Task: estimate the PBEsol result for wurtzite LiBr (P6$_{3}$mc, hexagonal) (at 4.5 GPa).
Answer: static dielectric constant 4.3
Experimentally, LiBr (Fm-3m) at ambient pressure has a static permittivity of 13.25.

Task: estimate the PBEsol result for rhombohedral InF$_{3}$ (R-3c, rhombohedral) (+1.5% biaxial strain in the (0001) plane, other dimensions held).
Answer: static dielectric constant 6.1

Q: What does PBEsol give for monoclinic Na$_{2}$PdO$_{3}$ (C2/m, monoclinic)?
A: The static dielectric constant is 11.2.

Q: What does PBEsol give for WZ AlAs (-1% uniaxial strain along [0001])?
A: The static dielectric constant is 11.5.
In the lab, unstrained AlAs (F-43m) shows a static permittivity of 10.06 (300 K, derived from the measured refractive index).

Task: estimate the r2SCAN+D3(BJ)-ATM result for triclinic C$_{8}$H$_{7}$BrS$_{2}$ (P-1, triclinic).
Answer: static dielectric constant 3.9

Q: What does r2SCAN give for monoclinic LiBi$_{4}$Ta$_{3}$O$_{14}$ (C2/c, monoclinic)?
A: The static dielectric constant is 68.7.
Experimentally, LiBi4Ta3O14 (C2/c) has a static permittivity of 65.1 (polycrystal, 97.6% dense, microwave TE01δ dielectric resonator).

Task: estimate the PBEsol result for monoclinic Fr$_{3}$CuAg$_{2}$As$_{2}$ (C2/m, monoclinic) (remark: doubtful).
Answer: static dielectric constant 14.0

Q: What does PBEsol give for LaCuOS (P4/nmm) (on the lattice of LaCuOSe)?
A: The static dielectric constant is 31.4.